ZrW2O8 (space group P213) was studied in r2SCAN, where its mean atomic volume equals 18 Å^3/atom. Experiment gives it a volume of 17.44 Å³/atom (diffraction).
Within r2SCAN+U, NiSeO3 (nickel selenite) (space group Pnma, no. 62) is found to have a mean atomic volume of 11 Å^3/atom.